Simulation summary

BN, isolated sheet, -1.5% biaxial strain in its plane; r2SCAN meta-GGA; ionization energy: 5.98 eV
ZnO, isolated sheet, +3% biaxial strain in its plane; GGA-PBEsol; ionization energy: 4.62 eV
Ni₂GeSi (P2₁/m); optB86b-vdW; D(E) averaged from about 0.2 eV below to about 0.2 eV above EF: 0.281 states/eV per atom
SnO₂ (P6₂22); DFT-LDA; conduction-band effective mass: 0.38 m0 [experiment: SnO2 (P42/mnm): electron mass = 0.3 m_e (density-of-states)]
BVO₄ (I-4), +1.6% uniaxial strain along [110]; r2SCAN meta-GGA; conduction-band effective mass: 2.60 m0
Cs2NiO2 (I4/mmm); MACE-MPA-0 (machine-learned potential); Voigt–Reuss–Hill shear modulus: 10.94 GPa; Hill-averaged Young's modulus: 28.46 GPa; C11: 31.00 GPa; C12: 15.31 GPa; C13: 19.65 GPa; C33: 53.23 GPa
Cu₂Na₂SeTe (P4mm); DFT-LDA; lattice constant a: 4.125 Å; length of lattice vector c: 6.837 Å; density: 5.418 g/cm³; avg. NN distance rNN: 2.677 Å
cubic PbBaO₃; AM05; D(E) averaged from about 0.2 eV below to about 0.2 eV above EF: 0.402 states/eV per atom
TaSSe, isolated sheet, +2% biaxial strain in its plane; GGA-PBE; D(E) averaged from about 0.2 eV below to about 0.2 eV above EF: 0.838 states/eV per atom; energy relative to the unstrained structure: 11.29 meV/atom; avg. in-plane σ2D (tension > 0): 2.646 N/m
TiP₂S₆ (Fdd2); GGA-PBEsol; lattice constant a: 7.792 Å; b-axis lattice constant: 11.31 Å; length of lattice vector c: 21.02 Å; density: 2.167 g/cm³; avg. NN distance rNN: 2.072 Å [experiment: a = 7.44, b = 10.842, c = 21.535 Å (diffraction, on the paper's own axes)]
WN (P6₃mc); GGA-PBEsol (remark: doubtful: the average over energy may be far from the value at the Fermi level itself, and can even change the other way); D(E) averaged from about 0.4 eV below to about 0.4 eV above EF: 0.383 states/eV per atom
RuV (Pm-3m), on the lattice of VFe; PET-OMat-S (machine-learned potential); vL (polycrystal): 7.472 km s⁻¹; polycrystalline transverse sound velocity: 3.402 km s⁻¹; Debye temperature from elastic constants: 499.9 K